According to r2SCAN meta-GGA, FeMnNbSc (space group P4$_{2}$/mmc) has a magnetic moment per atom of 0.78 μB/atom.
According to HSE06 hybrid DFT, FeCaSrN$_{2}$ (space group C2/m) has a magnetic moment per atom of 0.00 μB/atom.
According to DFT (PBEsol), MnAlBSnO$_{6}$ (space group R3) has a magnetic moment per atom of 0.50 μB/atom.
At the HSE06 hybrid DFT level, Ni$_{5}$Co$_{7}$ (space group Pmm2) (+2% uniaxial strain along [001]) (remark: doubtful: the cell isn't fully relaxed) shows a magnetic moment per atom of 1.63 μB/atom.
At the DFT-LDA level, LiMgPdSn-type CoFeCrGe (+1.6% biaxial strain in the (001) plane) shows a magnetic moment per atom of 0.75 μB/atom. Measurements on unstrained CoFeCrGe (F-43m) find a saturation moment per atom of 0.75 μB (polycrystal, 5 K, M(H) in a PPMS).
At the r2SCAN meta-GGA level, tetragonal Fe2B (space group I4/mcm) shows a magnetic moment per atom of 1.54 μB/atom. Experiment gives it a saturation moment per atom of 1.27 μB (CuAl2 type).
According to MS-PBEl, Cr$_{2}$Sr$_{4}$C (space group I4$_{1}$/amd) (remark: not the ground state) has a magnetic moment per atom of 1.59 μB/atom.
At the mBEEF level, Ti$_{5}$Co$_{6}$Nb (space group Cmmm) (at 8 GPa) shows a magnetic moment per atom of 0.55 μB/atom.
According to DFT (PBEsol), In$_{4}$Mn$_{2}$Sc (space group I4/mmm) has a magnetic moment per atom of 0.80 μB/atom.
According to PBEsol+SOC, MnCo2Ge (space group Fm-3m) has a magnetic moment per atom of 1.25 μB/atom. When it is measured, the saturation moment per atom is 1.245 μB (5 K, SQUID magnetometry).
According to SCAN, Pt$_{4}$RhFe (space group Amm2) (on the lattice of FeRhNi4) has a magnetic moment per atom of 0.67 μB/atom.
At the PBEsol+D3(BJ)-ATM level, GaZnV (space group P6$_{3}$/mmc) (at 6 GPa) shows a magnetic moment per atom of 0.31 μB/atom.
At the LDA (VWN) level, Fe6SnSi (space group P4/mmm) (spins ferromagnetic) shows a magnetic moment per atom of 1.31 μB/atom.
According to TASK, Pb$_{2}$U (space group Cmmm) has a magnetic moment per atom of 1.04 μB/atom.
At the DFT-LDA level, CuAgPtCo (space group Pmm2) shows a magnetic moment per atom of 0.43 μB/atom.
According to DFT (PBEsol), FeSbO4 (space group C2) has a magnetic moment per atom of 0.00 μB/atom.
At the DFT (PBEsol) level, Ni$_{2}$Np (space group R-3m) (+0.5% uniaxial strain along [0001]) shows a magnetic moment per atom of 0.00 μB/atom. In experiments on unstrained Ni2Np (Fd-3m), the saturation moment per atom is 0.4 μB.
According to DFT-LDA, U2N2Te (space group I4/mmm) has a magnetic moment per atom of 0.79 μB/atom.
According to HSE06 hybrid DFT, WCrN$_{2}$ (space group Cm) has a magnetic moment per atom of 0.00 μB/atom.
At the HSE06 hybrid DFT level, CrCs$_{4}$Se$_{4}$ (space group I-42m) (on the lattice of Cs4CrTe4) shows a magnetic moment per atom of 0.22 μB/atom.
According to HSEsol, SnMnTl$_{2}$Te$_{4}$ (space group I-42m) (+2% biaxial strain in the (001) plane) has a magnetic moment per atom of 0.00 μB/atom.
At the DFT-LDA level, HgCoF$_{2}$ (space group R-3m) (spins parallel) shows a magnetic moment per atom of 0.69 μB/atom.
At the r²SCAN+rVV10 level, CoNi3 (space group I4/mmm) (on the lattice of PtNi3) shows a magnetic moment per atom of 1.08 μB/atom. Measurements on unstrained Co0.25Ni0.75 (alloy, fcc, Fm-3m) find a saturation moment per atom of 0.876 μB (298 K).
According to PBEsol+SOC, VMgO$_{2}$ (space group C2/m) has a magnetic moment per atom of 0.00 μB/atom.